Computed values

Within r2SCAN+rVV10+SOC, Sn3VS4Te4 (#156) is found to have a net spin moment of 0.10 μ_B/atom.
V2BiRbO6 (#121) was studied in rSCAN, where its net spin moment equals 0.20 μ_B/atom.
Within HSE06, Cu7Cr3 (#12) (remark: not the ground state) is found to have a net spin moment of 0.46 μ_B/atom.
Within PBEsol+SOC, UAsTe (I4/mmm) (remark: doubtful) is found to have a net spin moment of 0.47 μ_B/atom. In experiments on it, the saturation moment per atom is 0.43 μB (magnetization).